We ran DD-r2SCANH on triclinic UBa2Na2O2S4 (P-1) (uniaxial strain ε = +1.2% along [001]) and found that its calculated smallest direct gap is 3.354 eV.
When tetragonal Ni4La2P3 (I-4m2) is calculated with MACE-MPA-0 (machine-learned potential), the lowest optical phonon at the zone centre (negative if imaginary) is 71.67 cm⁻¹.
When rhombohedral ZnPd2MnSc4 (R-3m) is calculated with r2SCAN+rVV10, the volume is 17 Å³/atom.
We ran DFT (r2SCAN) on tetragonal Ga2Se2Te (I4_1md) (+0.75% biaxial strain parallel to (001)) and found that its volume is 29 Å³/atom. Experimentally, unstrained Ga2Se2Te (I41md) has a volume of 28.26 Å³/atom (diffraction).
When orthorhombic AlYGeO5 (Pbam) (+4.5% equibiaxial strain in (010), other strain components zero) is calculated with vdW-DF2, the calculated smallest direct gap is 3.533 eV.
When tetragonal PtCr2WC (P4/mmm) (+1% biaxial strain parallel to (001)) is calculated with SevenNet-l3i5 (machine-learned potential), the volume is 13 Å³/atom.
We ran DFT (PBEsol) on hexagonal LuKTe2 (P6_3/mmc) and found that its mean electron mass is 0.42 m_e.
When monoclinic InB2NSb2 (Cm) is calculated with DFT (r2SCAN), the mean distance from the B site to its first shell of neighbours is 1.542 Å.
When orthorhombic B4Al3Sb4As3 (Imm2) is calculated with PET-OMat-S (machine-learned potential), the shear modulus (Hill average) is 36.86 GPa, the Young's modulus (Hill average) is 95.39 GPa, the Poisson's ratio (Hill average) is 0.294, the Vickers hardness (empirical estimate) is 5.565 GPa, the longitudinal speed of sound in a polycrystal is 5.139 km/s and the transverse speed of sound in a polycrystal is 2.776 km/s.
When tetragonal Ru2V2Ti2TaZr (P-4m2) is calculated with DFT (PBEsol), the density of states within about 0.4 eV of the Fermi level is 1.137 states/eV per atom and the largest spin moment on one atom is 1.088 μB.
We ran hybrid DFT (HSE06) on tetragonal InPd2Ta (P4/mmm) (fixed ZrPd2In cell) and found that its bulk modulus is 107 GPa.
When tetragonal V2TaGe2 (P4/mbm) (uniaxial strain ε = +1% along [100]) is calculated with MACE-MPA-0 (machine-learned potential), the energy relative to the unstrained cell is 1.098 meV/atom and the uniaxial stress, positive in tension is 2.344 GPa.
We ran DFT (r2SCAN) on LaMnPtGe2 (I-4m2) (-3% biaxial strain in the (001) plane) and found that its volume is 19 Å³/atom.
When trigonal RhSrO6Br (P312) is calculated with DFT (r2SCAN), the elastic constant C13 is 54.95 GPa, the elastic constant C33 is 124.7 GPa, the elastic constant C44 is 44.28 GPa, the Poisson's ratio (Hill average) is 0.295, the longitudinal speed of sound in a polycrystal is 5.880 km/s and the transverse speed of sound in a polycrystal is 3.169 km/s.
When CaVNO2 (I4/mcm) is calculated with DFT (r2SCAN), the volume is 11 Å³/atom.
We ran DFT (r2SCAN) on triclinic Al5IrCoTa (P1) and found that its density is 8.176 g/cm³, its mean distance to the nearest neighbour is 2.524 Å, its lattice constant a is 5.332 Å, its lattice constant b is 8.047 Å and its lattice constant c is 8.283 Å.
When Nb5WMo4 (P4/mmm) is calculated with hybrid DFT (HSE06), the calculated band gap is 0.0 eV.
We ran GAM on ScCsMo2O8 (P-3m1) and found that its volume is 21 Å³/atom.
When monoclinic C5H13Cl3N2Zn (P2_1) is calculated with rVV10 (remark: doubtful), the hole mass (harmonic mean over directions) is 3.300 m_e.
We ran DFT (PBEsol) on tetragonal Li2CN2 (I4/mmm) (-1% biaxial strain parallel to (001)) and found that its lattice constant a is 3.621 Å, its lattice constant c is 8.748 Å, its density is 1.560 g/cm³, its mean distance to the nearest neighbour is 1.559 Å, its shortest distance from N to its first shell of neighbours is 1.234 Å and its longest distance from N to its first shell of neighbours is 1.234 Å. Experiment gives unstrained Li2CN2 (tetragonal, I4/mmm) a = 3.69, c = 8.67 Å and a density of 1.51 g/cm³.
We ran M06-SX on CdSe (R-3m) and found that its calculated smallest direct gap is 1.398 eV and its hole mass (harmonic mean over directions) is 0.349 m_e. In the lab, CdSe (P63mc) shows a band gap of 1.7 eV (bulk) and a hole mass of 0.6 m_e (density-of-states).
When monoclinic W3Zr3C5 (Cm) (-2% biaxial strain parallel to (001)) is calculated with DFT (r2SCAN), the density of states within about 0.4 eV of the Fermi level is 0.349 states/eV per atom, the energy relative to the unstrained cell is 14.94 meV/atom and the mean in-plane stress, positive in tension is -9.629 GPa.
We ran DFT (r2SCAN) on tetragonal Pb2SnSi13 (P-42m) (-1.2% biaxial strain parallel to (001)) and found that its lattice constant a is 5.597 Å, its lattice constant c is 11.53 Å, its density is 4.131 g/cm³, its mean distance to the nearest neighbour is 2.410 Å, its shortest distance from Pb to its first shell of neighbours is 2.578 Å and its longest distance from Pb to its first shell of neighbours is 2.590 Å.
When monoclinic SnHfCa2PN3 (Pm) is calculated with MACE-MPA-0 (machine-learned potential), the lowest optical phonon at the zone centre (negative if imaginary) is 90.18 cm⁻¹.
When orthorhombic InGaPAs (Ima2) is calculated with GW (G₀W₀@r2SCAN), the calculated band gap is 1.1 eV.
When orthorhombic SnAg2SSe2 (Cmc2_1) (sheared by +2.25% between the [010] and [100] axes) is calculated with SOGGA, the energy relative to the unstrained cell is 0.480 meV/atom and the shear stress is 0.274 GPa.
We ran DFT-LDA on VW2Se4Te2 (P3m1) (remark: doubtful: it includes the strain energy of another functional's geometry) and found that its energy of formation is -0.4 eV/atom.
When tetragonal Y2ZnGeN4 (I-42m) is calculated with DFT (r2SCAN), the mean electron mass is 0.24 m_e.
When tetragonal V2ZrN (P4/nmm) is calculated with HSE12s, the volume is 13 Å³/atom.
We ran AM05 on Ag4CuCl5 (R3m) and found that its hole mass (harmonic mean over directions) is 1.431 m_e.
We ran DFT (r2SCAN) on Pb2Sn4Se5Te (P3m1) and found that its lattice constant a is 4.329 Å, its lattice constant c is 21.47 Å, its density is 6.730 g/cm³ and its mean distance to the nearest neighbour is 2.981 Å.
We ran hybrid DFT (HSE06) on Mg4CuPdGe2 (P-6m2) and found that its density of states within about 0.2 eV of the Fermi level is 0.261 states/eV per atom.